At the r²SCANh level, Cs2Sb (Pnma) (at the r2SCAN+rVV10 geometry) shows a calculated direct gap E_g^dir of 1.15 eV. According to r²SCAN+rVV10 with independent particles and HSE06's gap, where absorption reaches 1 per μm, CsHoZnTe3 (Cmcm) (on the r2SCAN+rVV10 structure) (remark: 4f levels left out) has a calculated E_g,opt of 2.25 eV. In the lab, it shows a band gap of 2.12 eV (orthorhombic, approximate). According to PBEsol, YTe3 (yttrium tritelluride) (Cmcm) has a V/N of 29.1 A^3/atom. At the AM05 level, zinc-blende InP (F-43m) shows a zone-centre transverse optical phonon frequency of 294 1/cm. Experimentally, InP (F-43m) has a zone-centre TO phonon of 308 cm⁻¹ (single crystal, 298 K, Raman scattering). At the evGW0 level, CaZn2N2 (P-3m1) (on the r2SCAN structure) shows a calculated direct gap E_g^dir of 2.07 eV. Measurements on it find a band gap of 1.8 eV (trigonal P-3m1, powder, 300 K, diffuse reflectance). At the revPBE+D3 level, NaCl-type ytterbium(II) selenide shows a compression modulus of 57 GPa. When YbSe (Fm-3m) is measured, the bulk modulus is 61 GPa (298 K). At the r²SCAN+D4 level, GdAs (Fm-3m) shows an E_f of -1.76 eV atom⁻¹. When GdAs (Fm-3m) is measured, the formation enthalpy is -74.4 kcal/mol (NaCl structure). According to AM05, eulytite-type BGO has a V/N of 15.5 A^3/atom. Measurements on it find a volume of 15.34 Å³/atom (diffraction). At the vdW-DF2 level, tetragonal thallium monosulfide (I4/mcm) shows a V/N of 30.4 A^3/atom. Experimentally, it has a volume of 25.76 Å³/atom (diffraction). According to r2SCAN, SbSBr (antimony sulfide bromide) (Pnma) has an E_f of -0.51 eV atom⁻¹. According to r2SCAN, SrGa2S4 (Fddd) (on the r2SCAN+rVV10 structure) (remark: of the electrons alone, at long wavelengths) has a refraction index of 2.21 and a double refraction of 0.218. At the HSEsol level, Re2O7 (dirhenium heptoxide) (P212121) shows a calculated energy band gap of 4.32 eV. At the r²SCANh level, orthorhombic GeS (Pnma) shows an ε(0) of 14.0. When it is measured, the static permittivity is 25.1 (along c). According to LC-ωPBE, stibnite (antimony(III) sulfide) (at the r2SCAN+rVV10 geometry) has a calculated direct gap E_g^dir of 5.99 eV. When it is measured, the smallest direct gap is 1.72 eV (single crystal, direct, optical absorption). According to vdW-DF3-opt2, dimorphite (tetraarsenic trisulfide) has a length of lattice vector a of 8.979 Å, a b-axis length of 7.927 Å and a lattice constant c of 10.142 Å. In experiments on it, a = 9.12, b = 7.99, c = 10.1 Å (diffraction, on the paper's own axes). According to r²SCANh, hafnium indium carbide MAX phase (P63/mmc) has a Debye characteristic temperature of 386 K. Measurements on it find a Debye temperature of 330 K (211 MAX phase, calorimetric).